Computed values

DD-RSH-CAM predicts that scheelite zirconium germanate (biaxially strained by +0.8% in the (100) plane) has a computed smallest direct gap of 7.386 eV. GW (G0W0 from HSE06) gives Ga5C3N [P63mc, no. 186] a computed smallest direct gap of 1.494 eV. r2SCAN+SOC predicts that PbPtS3Se [C2/m] has a computed smallest direct gap of 0.244 eV. HSE06 gives B2Ga2Al3P7 [R3m] (on the lattice of B2Ga2Al3As7) a computed smallest direct gap of 1.488 eV. B1WC predicts that lithium thioantimonate [I-42m, no. 121] has a computed smallest direct gap of 3.352 eV. GW (G0W0 from PBEsol) predicts that Zn5S2SeTe2 [R3m, no. 160] (+1.5% axial strain along [1-100] at fixed cross-section) has a computed smallest direct gap of 1.142 eV. HISS predicts that Pb2SnSe3 [P21/m, no. 11] has a computed smallest direct gap of 0.339 eV. Measurements on Pb2SnSe3 (alloy, Fm-3m) find a band gap of 0.1 eV (film, doped, 2 K, infrared Landau-level magneto-spectroscopy). HSE06 gives Cu2SnS2Se [Cmc21, no. 36] a computed smallest direct gap of 0.610 eV. HSE06 gives orthorhombic lanthanum tantalate (-3.6% equibiaxial strain in (010), other strain components zero) a computed smallest direct gap of 5.022 eV. EV93 gives zinc telluride [P6422, no. 181] (-0.8% [1-100] uniaxial strain) a computed smallest direct gap of 0.955 eV. Experiment gives unstrained ZnTe (cubic, F-43m) a band gap of 2.28 eV (300 K, direct). SCAN+rVV10 predicts that CuAlSe2 [P-4m2] (on the lattice of CuAlS2) has a computed smallest direct gap of 1.990 eV. Experimentally, unstrained CuAlSe2 (chalcopyrite, I-42d) has a band gap of 2.7 eV (298 K). r²SCAN gives NaPS2 [C2/c, no. 15] a computed smallest direct gap of 1.451 eV. DD-r2SCANH predicts that RbInBr6 [P1, no. 1] has a computed smallest direct gap of 5.019 eV. B3LYP gives Ca2AuP [Fm-3m, no. 225] a computed smallest direct gap of 1.201 eV. r2SCAN0 gives BeCd2STe2 [P63mc, no. 186] (using the BeZn2STe2 cell parameters) a computed smallest direct gap of 2.369 eV. M06-SX gives barium zincate [Cmcm, no. 63] (-1.5% equibiaxial strain in (001), other strain components zero) a computed smallest direct gap of 4.389 eV.